{"formula": "monoclinic InGaAl2Se6", "sg": "No. 8", "case": "(001) in-plane biaxial strain of +2.4%", "xc": "r²SCAN", "volume [Å³/atom]": 29.5}
{"formula": "orthorhombic Ba2ZrTiSe6", "sg": "No. 25", "case": "at a pressure of 3 GPa", "xc": "PET-OMat-S (machine-learned potential)", "volume [Å³/atom]": 26.7}
{"formula": "hexagonal ZnGa2PbO6", "sg": "No. 187", "xc": "r²SCAN", "volume [Å³/atom]": 11.9}
{"formula": "orthorhombic strontium pyroniobate (Sr2Nb2O7)", "sg": "No. 36", "case": "(100) in-plane biaxial strain of -1.5%", "observed": "unstrained Sr2Nb2O7 (Cmc21): volume = 13.58 Å³/atom (diffraction)", "xc": "GGA-PBEsol", "volume [Å³/atom]": 13.4}
{"formula": "tetragonal Mg2ZnO3", "sg": "No. 139", "case": "uniaxial strain ∥ [100]: +0.8%", "xc": "GGA-PBEsol", "volume [Å³/atom]": 9.5}
{"formula": "4H-ZnSe", "sg": "P63mc", "case": "+1.2% biaxial strain in the (0001) plane", "observed": "unstrained ZnSe (F-43m): volume = 22.55 Å³/atom (diffraction)", "xc": "SevenNet-0 (machine-learned potential)", "volume [Å³/atom]": 24.0}
{"formula": "cubic Li2AuSn", "sg": "No. 216", "observed": "volume = 16.68 Å³/atom (diffraction)", "xc": "PBEsol+D3(BJ)", "volume [Å³/atom]": 15.9}
{"formula": "ZrTi3O8", "sg": "C222", "case": "+1.6% biaxial strain in the (010) plane", "xc": "rigid-ion Morse (force field)", "volume [Å³/atom]": 12.3}
{"formula": "SnSiO4", "sg": "C2", "case": "at 4.5 GPa", "xc": "SevenNet-l3i5 (machine-learned potential)", "volume [Å³/atom]": 15.3}
{"formula": "tetragonal TiV4Si3", "sg": "No. 140", "xc": "PET-OMAD-S (machine-learned potential)", "volume [Å³/atom]": 13.0}
{"formula": "orthorhombic Ta2Mo3Co3", "sg": "No. 38", "case": "at a pressure of 2.5 GPa", "xc": "EAM (force field)", "volume [Å³/atom]": 14.4}
{"formula": "EuCaMn4P4", "sg": "P2/m", "xc": "GGA-PBE", "volume [Å³/atom]": 17.0}